Calculated properties

O3-NaCoO2 (R-3m), +0.8% uniaxial strain along [1-100] | vdW-DF2 | computed energy band gap 0.9 eV
CoAl (R-3m), +1% biaxial strain in the (0001) plane | DFT-LDA | computed energy band gap 0.0 eV [measured: unstrained CoAl (Pm-3m): band gap = 0 eV (metallic, no gap)]
ordered Sn₀.₇₅Ge₀.₂₅S₀.₅Se₁.₅ (No. 164), -0.8% biaxial strain parallel to (0001) | DFT-LDA (remark: doubtful: the gap is so narrow that the bands may be crossed or inverted) | computed energy band gap 0.1 eV
Sb₂SSeI₂, 2D sheet, biaxially strained in plane by -1.5% | HSE06@PBE | computed energy band gap 2.4 eV
cubic perovskite BaSnO₃, under uniaxial strain of -1% in the [001] direction | PBE0@PBE | computed energy band gap 2.8 eV [measured: unstrained BaSnO3 (cubic perovskite, Pm-3m): band gap = 2.95 eV (single crystal, optical transmission)]
LaScF6 (P-3m1) | GGA-PBE | computed energy band gap 5.1 eV
NaLaHf₂O₆ (sodium lanthanum hafnium oxide) (No. 38), at 6 GPa | HSE06@PBE | computed energy band gap 5.6 eV
Sr2ZrSnO6 (P4/m), +1% biaxial strain in the (110) plane | DFT-LDA | computed energy band gap 3.1 eV